Simulation summary

compound  symmetry  case  expt.  theory  result
PtInF6  P-1  neutral Li interstitial, 32-atom cell  -  LDA  mean density of states in a window of roughly ±0.4 eV centred on EF 0.337 states/eV per atom
Nb2Ru  I4/mmm  neutral Nb vacancy, 27-atom cell, Ru-rich  -  r²SCAN  E_form 1.68 eV
cadmium tin oxide (CdSnO₃)  R3c, No. 161  (11-20) surface plane, 8.3 Å film  bulk CdSnO3 (Pnma): band gap 3.0 eV (powder)  HSE06  computed E_gap 2.22 eV
CaAu₃Zn₃ intermetallic  P6₃/m, No. 176  (0001) surface plane, 6.3 Å film  -  HSE06  computed E_gap 0.00 eV
barium manganese rhodium phosphide (BaMnRhP₂)  I-4m2, No. 119  neutral vacancy on the barium sublattice (VBa), 25-atom cell  -  PBEsol  average outward displacement of the defect's nearest neighbors -0.025 angstrom; largest displacement of a host atom 0.163 angstrom
IrCo₅ intermetallic  P-62m, No. 189  (10-10) surface plane, 3.8 Å film  -  PET-OMat-S (machine-learned potential)  surface energy σ 2.49 J m⁻²
Zr₈Cu intermetallic  I4/mmm, No. 139  (001) surface plane, 6.3 Å film  -  r²SCAN+D3(BJ)  mean density of states in a window of roughly ±0.2 eV centred on EF 1.289 states/eV per atom
LiAgAl2S4  I-4  P substituting for S, 1 in 16  -  PBEsol  total spin moment ms of the cell 1 Bohr magnetons; highest spin moment of any atom 0.313 Bohr magnetons